First-principles data

1. AuCuSn$_2$ intermetallic [Pnnm], +1% [010] uniaxial strain: r2SCAN atomic volume 20.9 Å^3/atom
2. TaWMoP3 [P3m1]: revTPSS ΔE$_f$ -0.68 eV atom⁻¹
3. Hf$_3$N$_4$ (hafnium nitride) [I-43d]: PBEsol mass density 9.285 g/cc; vs measured: Hf3N4 (cubic (c-Hf3N4), I-43d): density 13.06 g/cm³
4. ZrCrN$_2$ (zirconium chromium nitride) [P-3m1], lattice fixed to that of ZrMoN$_2$: PBEsol electronic density of states near the Fermi level (within about 0.2 eV) 0.561 states/eV per atom, spin polarisation in the vicinity of the Fermi level 5.50 %, maximum site-projected spin moment 1.944 Bohr magnetons
5. tetragonal WO3 [P4/ncc], +3.6% biaxial strain in the (001) plane: r2SCAN atomic volume 14.3 Å^3/atom; vs measured: unstrained WO3 (P4/ncc): volume 13.74 Å³/atom (diffraction)
6. PbCdS2 [I4/mcm]: r2SCAN atomic volume 22.8 Å^3/atom
7. Sr$_4$As$_2$O [I4/mmm], +1.5% [110] uniaxial strain: PBEsol atomic volume 27.1 Å^3/atom
8. Ba$_2$TiSnO$_6$ (barium titanium tin oxide) [P4/mmm], -1.5% (001) biaxial strain: MS2 theoretical energy band gap 2.24 eV